First-principles data

Calculations on Zn substituting for Al in ScAlO3 in R32 (1 in 8) with PET-OMat-S (machine-learned potential) yield an energy of substitution of 4.9 eV.
Calculations on InGaS2 in R3m with PBE+D3(BJ) yield an average volume per atom of 24 Å³ per atom.
With PBEsol+D3(BJ), we obtain for Si2CGe(11-20) in P3m1, #156 (6.9 Å thick film) a conduction band minimum below the vacuum level of 4.4 eV.
With r2SCAN+rVV10, we obtain for a nanosheet of Fe2PCl in P4mm, #99 (1-layer) (remark: doubtful) a cleavage energy Ecl of 0.5 J/m².
Calculations on substitutional silicon on the indium site (Si_In) (site 2 of 3) in In5AlAs4P2 in Pmm2, #25 (1 out of 10) with MACE-MPA-0 (machine-learned potential) yield an energy of substitution of 0.8 eV.
Calculations on the (100) surface of RuNiSi2 in Pmn21 (9.0 Å film) with r²SCAN yield a ⟨dNN⟩ of 2.301 Å, a film thickness (nucleus to nucleus) of 7.430 Å and a closest atom–atom distance of 2.235 Å.
With GFN1-xTB (tight binding), we obtain for wurtzite AlAs in P63mc an average volume per atom of 22 Å³ per atom. Experimentally, AlAs (F-43m) has a volume of 22.67 Å³/atom (diffraction).
With GGA-PBE, we obtain for Sn substituting for Ga in GaSb in I-4m2 (12.5% Sn) a density of states N(E) averaged over approximately EF ± 0.4 eV of 0.432 states/eV per atom.
Calculations on GaAlAsSb in R3m, #160 with PET-MAD-S 1.6 (machine-learned potential) yield an average volume per atom of 26 Å³ per atom.
Calculations on Mg3ZnCd2S3Se3 in P31m, #157 with GGA-PBEsol yield a conduction-band effective mass of 0.15 m0.
Calculations on Be2CdZnTe3Se in Cm with HSE06@PBE yield a calculated electronic band gap of 2.4 eV.
With DFT-LDA, we obtain for a nanosheet of SnPtS2Se2 in P2/m, #10 (N = 2 layers) a conduction-band effective mass of 1.28 m0.
With MACE-MPA-0 (machine-learned potential), we obtain for ZnSnTe3 in R3m, #160 an enthalpy of formation of -0.2 eV atom⁻¹.
With SCAN, we obtain for chalcopyrite MgGeP2(110) (6.2 Å thick film) a conduction band minimum below the vacuum level of 4.8 eV.
With AM05, we obtain for Cu2NiSn(010) in P21/m, #11 (4.3 Å thick film) a density of states N(E) averaged over approximately EF ± 0.2 eV of 0.646 states/eV per atom.
Calculations on a neutral native fluorine interstitial (F_i) in AlF3 in Pm-3m, #221 (32-site supercell) with revPBE (remark: doubtful) yield a net spin magnetic moment per cell of 1 μB.
With r²SCAN, we obtain for Al4P3As(11-20) in R3m, #160 (9.8 Å thick film) a conduction band minimum below the vacuum level of 4.6 eV.
Calculations on a nanosheet of Bi4TeS5 with GGA-PBE yield an enthalpy of formation of -0.3 eV atom⁻¹.
With GGA-PBEsol, we obtain for CaNi2P2(100) in I4/mmm, #139 (3.9 Å thick film) a ⟨dNN⟩ of 2.287 Å, a film thickness (nucleus to nucleus) of 2.083 Å and a closest atom–atom distance of 2.176 Å.
With PBEsol+D3, we obtain for K2Zn6O7(100) in P42/mnm, #136 (10.8 Å thick film) a conduction band minimum below the vacuum level of 3.9 eV.
With PET-OMat-S (machine-learned potential), we obtain for HfZr2CN2 in P-3m1 an average volume per atom of 12 Å³ per atom.
With rigid-ion Morse (force field), we obtain for MgZnO2 in Cm, #8 an average volume per atom of 12 Å³ per atom.
With rigid-ion Morse (force field), we obtain for A-type Sc2O3(0001) (16.7 Å thick film) an E_surf of 0.5 J/m².
Calculations on a neutral vacant nickel site (Va_Ni) (14-fold site) in Th2Ni17 in P63/mmc, #194 (in the thorium-rich limit, using a cell of 38 atoms) with r²SCAN yield a formation energy of 1.0 eV.